First-principles data

PdTe2 (palladium ditelluride) (space group P-3m1, #164), external pressure of 1 GPa | r2SCAN meta-GGA | product of resistivity and electron mean free path in the ab plane 13.05 10⁻¹⁶ Ω m² | c-axis resistivity–mean free path product 15.21 10⁻¹⁶ Ω m²
Re2Nb (space group P-3m1, #164) | PET-OMAD-S (machine-learned potential) (remark: without LO-TO splitting) | ω_max(Γ) 237 cm-1
α-GeTe (space group R3m), -2% biaxial strain in the (0001) plane | DFT (PBE) | volume 27.6 A^3/atom [experimental value: unstrained GeTe (Fm-3m): volume = 27.27 Å³/atom (diffraction)]
zinc-blende beryllium telluride | DFT (PBEsol) | Hill-averaged Poisson ratio 0.223 | longitudinal wave velocity of the polycrystalline aggregate 4.746 km/s | transverse sound velocity vt of the polycrystalline aggregate 2.833 km/s | Debye temperature ΘD from the average sound velocity 332.8 K